Calculated properties

Within LC-ωPBE, In<sub>2</sub>GaAlP<sub>3</sub>Sb [Cm] is found to have a calculated bandgap energy of 5.21 eV. Within GAM, TaHfMo<sub>4</sub> [P-3m1] (using the TaNbMo<sub>4</sub> cell parameters) is found to have a N(E) within ~0.2 eV of E<sub>F</sub> of 0.846 states/eV per atom. Within MACE-MPA-0 (machine-learned potential), Sn<sub>2</sub>Si<sub>7</sub>C [R3m] ((0001) plane strained biaxially by +0.75%) (remark: without LO-TO splitting) is found to have a highest Γ-point phonon frequency of 555 1/cm. indium vanadate-V ((001) plane strained biaxially by -3%) was studied in DFT (PBEsol), where its V/N equals 10.6 Å3/atom. In experiments on unstrained InVO4 (Cmcm), the volume is 13.53 Å³/atom (diffraction).